Simulation summary

When YNiGe in Pnma is calculated with DFT-PBE, the net spin moment is 0.0 μ_B/atom.
We ran r2SCAN+rVV10 on RbCu2Cl3 in Cmcm and found that its mean atomic volume is 24 A^3/atom.
We ran DFT-r2SCAN on AlBe3Ta2 in P6_3/mmc, no. 194 and found that its mass density is 9.21 g/cc, its signed distance to the hull of all other phases (positive above) is -10 meV/atom, its cohesive energy is 5.47 eV per atom and its DOS at the Fermi level is 0.53 per eV per atom.
We ran DFT-r2SCAN on BaRh6As4 in I4/mmm and found that its net spin moment is 0.0 μ_B/atom.
We ran r2SCAN+rVV10 on BrHg5O3 in P-1, no. 2 and found that its mean atomic volume is 20 A^3/atom.
We ran r2SCAN+U+rVV10 on WI2Br2 in Cmmm and found that its net spin moment is 0.4 μ_B/atom.
When BeCrLi4N4 in I-4, no. 82 (spin-restricted) is calculated with DFT-r2SCAN, the formation energy from the elements is -0.7 eV per atom.
When lithium tungsten oxide-IV is calculated with DFT-r2SCAN, the mean atomic volume is 10 A^3/atom. When it is measured, the volume is 10.36 Å³/atom (diffraction).
When AsO6SbV2 in R3, no. 146 is calculated with DFT-r2SCAN, the net spin moment is 0.0 μ_B/atom.
We ran DFT-r2SCAN on As5Ni3Si in P2/m, no. 10 and found that its formation energy from the elements is -0.2 eV per atom.
We ran r2SCAN+U on AsCoFeO5 in C2/c, no. 15 and found that its net spin moment is 0.0 μ_B/atom.
We ran r2SCAN+rVV10 on F6Pb2Pd in Cmce, no. 64 and found that its mean atomic volume is 16 A^3/atom.
We ran DFT-HSE06 on AcRbS2 in P6_3/mmc, no. 194 and found that its static dielectric constant ε0 is 11.
When FrPo2Sb in R-3m, no. 166 is calculated with r2SCAN+rVV10, the elastic shear modulus is 14 GPa and the Young's modulus is 35 GPa.
When H2In2SiTe2 in Imm2, no. 44 is calculated with DFT-r2SCAN, the calculated bandgap energy is 1.7 eV.
When Li3Ni4O8 in R-3, no. 148 is calculated with r2SCAN+U (remark: the magnetic order is undecided), the maximum atomic magnetic moment μ_max is 0.99 μ_B, the net magnetization is 0.09 T and the E(lowest non-FM order) − E(FM) is -1 meV per magnetic atom.
When CsPbScSe3 in Cmcm, no. 63 is calculated with r2SCAN+rVV10, the calculated direct band gap is 1.95 eV.
We ran DFT-r2SCAN on GaPtZr in F-43m, no. 216 and found that its net spin moment is 0.3 μ_B/atom.
We ran DFT-r2SCAN on NaSiH3 in R3m and found that its formation energy from the elements is 0.0 eV per atom.
We ran r2SCANh on Be3Se4Zn in I-42m, no. 121 and found that its calculated bandgap energy is 3.7 eV.
We ran a Pourbaix diagram (r2SCAN, with tabulated energies of ions and oxides) on thallium niobate in Ima2, no. 46 (pH: 7) and found that its Pourbaix decomposition energy at pH 7 and 1.23 V is 0.12 eV per atom, its dissolved plus gaseous atom fraction on an O- and H-free basis (pH = 7, E = 1.23 V) is 0.0 % and its volume ratio of oxygen-containing solid products to the parent phase at pH 7 and 1.23 V is 1.0.
When phosphoryl bromide in Pnma, no. 62 is calculated with r2SCAN+rVV10, the net spin moment is 0.0 μ_B/atom.
We ran r2SCANh on O12Sn3Sr4V in P2_1, no. 4 and found that its mean atomic volume is 13 A^3/atom.
When ordered Cs0.2Li0.8F in I4_1/amd, no. 141 is calculated with r2SCAN+rVV10, the calculated bandgap energy is 7.8 eV.